{"formula": "La2MoN2O2", "sg": "P-6m2", "case": "at 2.5 GPa", "xc": "MACE-MPA-0 (machine-learned potential)", "volume [Å³/atom]": 16}
{"formula": "perovskite KMgF3", "case": "-1.5% [110] uniaxial strain", "xc": "HSE06@PBE", "calculated energy gap [eV]": 9.6}
{"formula": "beta-Si3N4", "sg": "P63/m", "case": "at 15 GPa", "xc": "HSE06@PBE", "calculated E_g^dir [eV]": 6.258, "measured": "Si3N4 (cubic spinel, Fd-3m) at ambient pressure: band gap = 4.8 eV (powder, soft X-ray absorption and emission spectroscopy)"}
{"formula": "GeSi2", "sg": "P-3m1", "case": "+2% biaxial strain in the (0001) plane", "xc": "GGA-PBEsol", "calculated energy gap [eV]": 0.4}
{"formula": "NaCl-type SnSb", "case": "+0.5% [001] uniaxial strain", "xc": "LDA", "N(E) within ~0.2 eV of E_F [states/eV per atom]": 0.437, "average v_F [10⁵ m/s]": 13.72, "E_strained − E_unstrained [meV per atom]": 0.235, "uniaxial stress (tension positive) [GPa]": 0.716}
{"formula": "Na3YCl6", "sg": "R-3", "xc": "PBE0@PBE", "calculated energy gap [eV]": 7.8}
{"formula": "LaScO3", "sg": "P3m1", "case": "at 12 GPa", "xc": "GGA-PBE", "calculated energy gap [eV]": 3.7, "measured": "LaScO3 (Pnma) at ambient pressure: band gap = 6.0 eV (onset of optical conductivity)"}
{"formula": "K4CdAsP", "sg": "R3m", "xc": "r²SCAN", "remark": "without LO-TO splitting", "highest-frequency Γ mode without LO–TO splitting [1/cm]": 335}
{"formula": "Tl2PbSnI6", "sg": "P4/mmm", "xc": "PET-MAD-S 1.6 (machine-learned potential)", "volume [Å³/atom]": 48}
{"formula": "GaPN2O", "sg": "Cm", "case": "+1.5% biaxial strain parallel to (001)", "xc": "HSE06@PBE", "calculated E_g^dir [eV]": 5.081}
{"formula": "GeSi3O8", "sg": "C2", "case": "-1.6% biaxial strain parallel to (001)", "xc": "rigid-ion Morse (force field)", "E_strained − E_unstrained [meV per atom]": 1.058, "average in-plane stress (σ_xx + σ_yy)/2 (tensile > 0) [GPa]": -0.786}
{"formula": "Sc5AlN6", "sg": "C2/m", "xc": "GGA-PBEsol", "incompressibility [GPa]": 217}
{"formula": "TaSi3C2Ge2", "sg": "P3m1", "xc": "rev-vdW-DF2", "N(E) within ~0.2 eV of E_F [states/eV per atom]": 0.410}
{"formula": "Mg4HfSiO8", "sg": "C2/m", "case": "at 16 GPa", "xc": "GGA-PBE", "volume [Å³/atom]": 10}
{"formula": "SnGeSb4Te8", "sg": "Cm", "case": "+1.2% biaxial strain parallel to (001)", "xc": "GGA-PBEsol", "volume [Å³/atom]": 33}
{"formula": "AgInAsCl", "sg": "I212121", "xc": "SevenNet-0+D3(BJ) (machine-learned potential)", "remark": "doubtful: it relaxed to a cell whose proportions differ from the given one's by over 8%; without LO-TO splitting", "highest-frequency Γ mode without LO–TO splitting [1/cm]": 219}
{"formula": "Y2TaNbO8", "sg": "Pnc2", "xc": "HSE06@PBE", "calculated E_g^dir [eV]": 5.110}
{"formula": "GaAlN2", "sg": "P3m1", "xc": "r²SCAN", "calculated E_g^dir [eV]": 3.384}
{"formula": "PtAgCuAl", "sg": "Pmmm", "xc": "WC", "volume [Å³/atom]": 14}
{"formula": "SnMg", "sg": "Fm-3m", "xc": "r²SCAN", "crystal density [g/cm3]": 4.549, "mean distance to the closest neighbouring atom [Å]": 2.966, "cell parameter a [Å]": 5.933, "⟨d_NN⟩ (Mg site, 6-fold coordination) [Å]": 2.966}
{"formula": "RuCo2NiSi8", "sg": "Cm", "case": "shear strain of +6.75% between the [001] and [010] directions", "xc": "GGA-PBEsol", "remark": "doubtful", "E_strained − E_unstrained [meV per atom]": 11.79}
{"formula": "P4S5", "sg": "P21/m", "xc": "rev-vdW-DF2", "calculated energy gap [eV]": 2.1}
{"formula": "L12 MnPt3", "xc": "LDA", "N(E) within ~0.2 eV of E_F [states/eV per atom]": 0.885, "average v_F [10⁵ m/s]": 3.652, "spin polarization ratio near the Fermi energy [%]": 35.40, "largest atomic spin magnetic moment [Bohr magnetons]": 3.483, "measured": "ordered moment = 3.6 μB (Cu3Au type, for Mn, 77 K, neutron diffraction and magnetization)"}
{"formula": "WMoS4", "case": "nanosheet, +6% in-plane uniaxial strain perpendicular to the shortest lattice vector", "xc": "GFN1-xTB (tight binding)", "E_strained − E_unstrained [meV per atom]": 27.75, "uniaxial membrane stress (negative in compression) [N/m]": 4.604}
{"formula": "BaAl4", "sg": "I4/mmm", "case": "at 2 GPa", "xc": "GGA-PBEsol", "N(E) within ~0.2 eV of E_F [states/eV per atom]": 0.263}
{"formula": "W3Mo3PtAg", "sg": "Pmmm", "xc": "GGA-PBEsol", "remark": "without LO-TO splitting", "highest-frequency Γ mode without LO–TO splitting [1/cm]": 234}
{"formula": "CSn5", "sg": "P3m1", "xc": "GGA-PBE", "volume [Å³/atom]": 29}
{"formula": "BiVO4", "sg": "P4/nbm", "case": "+1% biaxial strain parallel to (001)", "xc": "GGA-PBEsol", "cell parameter a [Å]": 5.642, "unit-cell parameter c [Å]": 4.749, "crystal density [g/cm3]": 7.117, "mean distance to the closest neighbouring atom [Å]": 1.852, "minimum first-shell coordination distance d_min of O [Å]": 1.731, "maximum distance from O to its first-shell neighbors [Å]": 1.731, "measured": "unstrained BiVO4 (pucherite, Pbcn): density = 6.57 g/cm³"}
{"formula": "Sn3Ge3N8", "sg": "Pm", "xc": "HSE06@PBE", "calculated E_g^dir [eV]": 1.737}
{"formula": "CdTe", "case": "-0.5% biaxial strain parallel to (110)", "xc": "TPSS", "volume [Å³/atom]": 36, "measured": "unstrained CdTe (F-43m): volume = 34.01 Å³/atom (diffraction)"}
{"formula": "Li2TaNbO6", "sg": "C2/c", "xc": "LDA", "electron effective mass m* [mₑ]": 1.32}
{"formula": "GaB2N2P", "sg": "Imm2", "xc": "GGA-PBEsol", "N(E) within ~0.2 eV of E_F [states/eV per atom]": 0.117}